Computed values

Formula  Symmetry  System  Theory  Remark  Result  experiment
orthorhombic Ir2Co4TaTi  Pmm2, #25  -  DFT-LDA  doubtful  ΔE_f -0.44 eV atom⁻¹  -
rhombohedral ZnHg3Se2Te2  R3m, #160  -  Stillinger-Weber (force field)  -  lowest zone-center optical phonon frequency (negative if imaginary) 29.07 1/cm  -
tetragonal ZnRu3Hf8  P4/mmm, #123  -  MACE-MPA-0 (machine-learned potential)  -  volume per atom 18.9 Å^3/atom  -
tetragonal ZnAg4Sc5  P4/mmm, #123  -  r2SCAN-L  -  ΔE_f -0.25 eV atom⁻¹  -
monoclinic Sn4SeS3Te4  Cm, #8  -  mBEEF  -  DOS within ~0.4 eV of E_F 0.166 states/eV per atom  -
orthorhombic C2H6Br5SeTa  Cmc21, #36  -  r2SCAN+D3(BJ)  -  volume per atom 19.8 Å^3/atom  -
C2H6N10O2  P-1  -  DFT-LDA  doubtful  directionally averaged hole effective mass (harmonic mean) 5.961 mₑ  -
hexagonal niobium monotelluride  P63/mmc, #194  -1% (11-20) biaxial strain  TPSS  -  DOS within ~0.2 eV of E_F 0.454 states/eV per atom; average Fermi velocity 4.199 10⁵ m/s  -
cubic VCuO3  Im-3, #204  +1.6% (111) biaxial strain, out-of-plane dimension fixed  MACE-MPA-0 (machine-learned potential)  doubtful: the cells may differ in a second way, such as a distortion that only some of them made, so their differences needn't come from the stated change  energy relative to the unstrained structure 1.864 meV atom⁻¹; average in-plane stress (σ_xx + σ_yy)/2 (tensile > 0) 4.214 GPa  -
Zr2FePd  P4/mmm  spins parallel  DFT-LDA  doubtful  net magnetic moment μ 0.15 μ_B/atom  -
trigonal NiCo2HfSi5  P3m1, #156  -0.8% uniaxial deformation along [0001]  SOGGA  -  DOS within ~0.2 eV of E_F 0.397 states/eV per atom; energy relative to the unstrained structure 0.473 meV atom⁻¹; σ (uniaxial, tension positive) -1.146 GPa  -
orthorhombic Os3W  Pmmn, #59  -  AM05  -  DOS within ~0.2 eV of E_F 0.788 states/eV per atom  -
cubic Rh2Pu  Fd-3m, #227  -  HSEsol  -  DOS within ~0.2 eV of E_F 1.048 states/eV per atom; degree of spin polarisation around E_F 69.87 %; maximum local spin moment 4.904 Bohr magnetons  -
trigonal Pb2KRbAs2  P3m1, #156  -  HSE06 hybrid DFT  -  ΔE_f -0.39 eV atom⁻¹  -
tetragonal InCo2Nb2  P4/mbm, #127  -  SevenNet-0 (machine-learned potential)  -  Hill shear modulus 33.21 GPa; isotropic Young's modulus in the Voigt–Reuss–Hill (VRH) scheme 93.36 GPa; C11 216.1 GPa; C12 133.8 GPa; C13 147.8 GPa; C33 193.3 GPa  -
In2Si2P3Br3  -  isolated sheet  GW (G0W0@r2SCAN)  -  calculated smallest direct gap 3.171 eV  -
tetragonal Ga2Ba3O6  I4/mmm, #139  -  DFT (PBEsol)  -  ΔE_f -2.43 eV atom⁻¹  -
MgAu2Al  Fm-3m  -  PET-OMAD-S (machine-learned potential)  -  volume per atom 16.5 Å^3/atom  -
tetragonal Pb2PtLaSi  I4mm, #107  +1.2% uniaxial deformation along [110]  r2SCAN meta-GGA  -  calculated bandgap 0.00 eV  -
trigonal GaIn5P6  P3m1, #156  -  r2SCAN meta-GGA  -  volume per atom 24.8 Å^3/atom  -
B2 RuSc  Pm-3m, #221  -  PET-OMat-S (machine-learned potential)  -  volume per atom 16.6 Å^3/atom  volume 16.43 Å³/atom (diffraction)
C15 uranium dialuminide  -  -  DFT-LDA  -  net magnetic moment μ 0.48 μ_B/atom  -
K2TlPO4  Imm2  +1.5% biaxial strain in the (001) plane  HSE06 hybrid DFT  -  lattice parameter along the a axis 5.801 Å; cell length b 8.307 Å; lattice parameter c 6.010 Å; density 4.330 g/cm^3; mean nearest-neighbor separation 1.927 Å; shortest center-to-vertex distance in the O coordination polyhedron 1.536 Å  -
tetragonal PdCo2Fe9  P4/mmm, #123  -  DFT-LDA  -  net magnetic moment μ 2.12 μ_B/atom  -
HfSi  P63/mmc  -  DFT-LDA  -  DOS within ~0.2 eV of E_F 0.175 states/eV per atom; average Fermi velocity 4.394 10⁵ m/s; E − E(Pnma) 781.7 meV atom⁻¹  -
MgVI4  C2/m  spins up-up-down  HSE06+D3(BJ)  -  net magnetic moment μ 0.17 μ_B/atom  -
trigonal Mg5HgSe4Te2  P3m1, #156  -  DFT (PBEsol)  -  incompressibility 44 GPa  -
triclinic Si4AsN3O2  P1, #1  ordered P1 structure with 54% unlike-atom pairs  DFT (PBEsol)  -  volume per atom 13.5 Å^3/atom  -
tetragonal Co2YSi2  I4/mmm, #139  at 20 GPa  r2SCAN meta-GGA  -  volume strain ε_V -9.651 %  -
trigonal In2Pd2AgNi  P3m1, #156  with the lattice vectors of NiAgCu2In2  BLYP  -  calculated bandgap 0.00 eV  -
orthorhombic carbon ditelluride  Cmce, #64  at 0.5 GPa  rVV10  doubtful: the gap is so narrow that the bands may be crossed or inverted  calculated bandgap 0.13 eV  -
cubic Al2Pd  Fm-3m, #225  at 4 GPa  r2SCAN+D3(BJ)-ATM  -  volume per atom 16.5 Å^3/atom  -